Q: What does r2SCAN shifted to the HSE06 gap give for Sr4(CN2)N2 (space group Pnma)?
A: The n(0) is 2.18, the ε_inf is 4.77, the optical constant n at 589 nm is 2.36, the Δn (long-wavelength limit) is 0.137, the birefringence Δn at 589 nm is 0.139 and the direct optical absorption onset E_onset at 1 μm⁻¹ is 2.53 eV.

Task: estimate the r2SCAN result for Mn₃Ni₁₂Ag (space group P4/mmm, no. 123).
Answer: E_form -0.08 eV per atom

Task: estimate the r2SCAN+U result for Co2ThPaO8 (space group I-4m2).
Answer: valence-band hole effective mass within the ab plane 4.2 mₑ and hole effective mass along [001] 7.1 mₑ

Q: What does r2SCAN give for SrPdAl (space group P4/nmm, no. 129)?
A: The G is 13.5 GPa, the modulus of elasticity in tension is 35.9 GPa, the negative ratio of transverse to axial strain is 0.33, the crystal density is 5.02 g/cm3, the K is 30.6 GPa and the universal anisotropy index A^U is 3.2.

Task: estimate the r2SCAN result for Ta4NbW4 (space group I4/mmm).
Answer: average Bader charge of Ta 0.40 e, average Bader charge of Nb 0.19 e and average Bader charge of W -0.45 e

Task: estimate the r2SCAN result for Sc₂ZrPd₃ (space group Cmmm, no. 65).
Answer: E_form -0.79 eV per atom

Task: estimate the HSE06 result for TlNbWO₆ (space group Imma, no. 74).
Answer: theoretical smallest direct band-gap energy Eg,dir 4.30 eV, theoretical energy gap including spin-orbit interaction 4.04 eV and theoretical direct band gap with SOC 4.25 eV

Task: estimate the HSE06 result for KAg₂PS₄ (space group I4̄2m, no. 121).
Answer: theoretical VBM–CBM gap 2.28 eV
Measurements on KAg2PS4 (I-42m) find an optical gap of 2.92 eV (at an unstated temperature, from a Tauc plot).

Q: What does HSE06 give for Rb₃TmNb₂O₈ (space group P3̄m1, no. 164) (remark: 4f levels left out)?
A: The theoretical smallest direct band-gap energy Eg,dir is 6.09 eV.

Task: estimate the HSE06 result for Sr₃P₄O₁₃ (space group P1̄, no. 2).
Answer: theoretical smallest direct band-gap energy Eg,dir 7.26 eV and theoretical energy gap including spin-orbit interaction 7.26 eV

Q: What does r2SCAN give for RbK₂Tb(PO₄)₂ (space group P3̄m1, no. 164)?
A: The valence-band hole effective mass within the ab plane is 9.2 mₑ and the hole effective mass along [001] is 5.4 mₑ.

Q: What does r2SCAN give for Sr₂PuNbO₆ (space group C2/m, no. 12)?
A: The effective mass of electrons is 0.71 mₑ.

Q: What does HSE06 give for LiTl₂IrO₆ (space group C2/m, no. 12)?
A: The theoretical VBM–CBM gap is 0.00 eV.

Task: estimate the r2SCAN result for La2Pt3 (space group Cmce).
Answer: E_form -1.17 eV per atom

Q: What does r2SCAN give for Li₂MgNpSe₄ (space group P2/m, no. 10)?
A: The largest local spin moment inside an integration sphere is 3.05 Bohr magnetons.

Task: estimate the r2SCAN result for Nb2Ni2Pt (space group P4/mbm).
Answer: average Bader charge of Nb 1.39 e, average Bader charge of Ni -0.79 e and average Bader charge of Pt -1.20 e

Q: What does r2SCAN+U give for SrCuV2O7 (space group Pnma)?
A: The mean local plus induced spin moment per Cu atom is 1 Bohr magnetons.

Task: estimate the r2SCAN result for La3BeVS7 (space group P63).
Answer: K/μ 2.01, longitudinal sound velocity 4.78 km s⁻¹, sound velocity vT (shear mode) 2.62 km s⁻¹, mean sound velocity vm 2.92 km s⁻¹, T_Debye 308 K and κL,min 0.70 W/m·K

Q: What does r2SCAN+rVV10 give for Ba₈RuAg₂ (space group C2/m, no. 12)?
A: The Ba 5p electron count per atom (filled states) is 6.0, the normalized first moment of the occupied Ba 5p projected density of states about EF is -14.32 eV, the Ru 4d electron count per atom (filled states) is 8.4, the normalized first moment of the occupied Ru 4d projected density of states about EF is -1.43 eV, the Ag 4d electron count per atom (filled states) is 9.9 and the normalized first moment of the occupied Ag 4d projected density of states about EF is -4.92 eV.

Task: estimate the r2SCAN result for Zn₆Ga₈Sn (space group R3̄, no. 148).
Answer: spectral reflectance R(λ) at 450 nm 87 %, spectral reflectance R(λ) at 550 nm 86 %, spectral reflectance R(λ) at 633 nm 85 % and spectral reflectance R(λ) at 650 nm 85 %

Q: What does r2SCAN give for SrMg₂Au₄ (space group I4/mmm, no. 139)?
A: The spectral reflectance R(λ) at 450 nm is 63 %, the spectral reflectance R(λ) at 550 nm is 66 %, the spectral reflectance R(λ) at 633 nm is 63 % and the spectral reflectance R(λ) at 650 nm is 63 %.

Q: What does r2SCAN+rVV10 give for La2ZrTe5 (space group Pnma)?
A: The ΔE(VB1–VB2) is 0.17 eV.

Q: What does r2SCAN give for Nb5Se2S2 (space group C2/m)?
A: The E_form is -0.92 eV per atom.

Q: What does r2SCAN give for Zr4RhZn (space group P4/mmm)?
A: The V/N is 19.8 Å³/atom.